Calculated properties

When USAs (P4/nmm) is calculated with PBEsol+SOC (remark: doubtful), the calculated Eg is 0.00 eV. When it is measured, the band gap is 0 eV (a metal, no gap).